Formula; Symmetry; System; Functional; Result; experiment
Li2ZnF4; P4122, no. 91; -; r2SCAN+U, scaled to measurement; energy of Mn²⁺'s emission from r2SCAN+U 1.95 eV; -
Zr2GeSiSbTe; Pmm2, no. 25; -; DFT-r2SCAN; formation energy -0.7 eV per atom; -
Ti3Sn2B4; P-3m1, no. 164; -; DFT-PBEsol; formation energy -0.8 eV per atom; -
Cs2C2O4; P21/c, no. 14; -; r2SCAN+rVV10; "density 3.94 g/cm³; energy above competing phases 23 meV/atom; cohesive energy 5.26 eV/atom"; -
trirutile Ta2VO6; -; -; r2SCAN+U; volume 12 Å³ per atom; volume 11.05 Å³/atom (diffraction)
TmNiC2; Amm2, no. 38; (102) facet, no spin; DFT-r2SCAN; surface energy 1.8 J/m²; -
RhTeBr; Pmmn, no. 59; -; r2SCAN+rVV10; exfoliation energy 19.5 meV/Å²; -
Ru3OsP4; Pm, no. 6; -; DFT-r2SCAN; magnetic moment 0.0 μB per atom; -
MgHfO3; R3c, no. 161; -; DFT-HSE06; "complexity factor of the electrons in HSE06 0.9; electron mass in HSE06, in the lightest direction 0.79 mₑ; electron mass in HSE06, in the heaviest direction 1.03 mₑ; least vertical distance from the electrons' band to the next, near its edge, in HSE06 0.22 eV; assured complexity factor of the electrons in HSE06 0.9; assured density-of-states mass of the electrons in HSE06 0.57 mₑ"; -
K3Cu3As2S6; P-1, no. 2; -; DFT-HSE06; formation energy -0.6 eV per atom; -
Fe2NiPt2Al; P2/m, no. 10; (111) facet; DFT-r2SCAN; surface energy 1.8 J/m²; -
TlSb3(N3)12; P1, no. 1; -; r2SCAN+rVV10; volume 14 Å³ per atom; -
Mg2In4SeS7; Cm; -; an optimally tuned hybrid (PBE-based, with a spin-orbit correction); calculated excess of the least direct gap over the band gap, by the optimally tuned hybrid 0.00 eV; -
Mn3Pd6Pb; P4/mmm, no. 123; -; DFT-r2SCAN; "largest atomic moment 4.15 μB; magnetisation 0.01 T; size of the spin polarisation at Fermi level 36 %; lead of parallel spins over the best other order -170 meV per magnetic atom"; -
Mg12Cd4Se15; I-43m, no. 217; -; DFT-r2SCAN; magnetic moment 0.0 μB per atom; -
Rb2CuTaTe2Se2; C2/c, no. 15; -; r2SCAN+rVV10; "shear modulus 7 GPa; Young's modulus 18 GPa"; -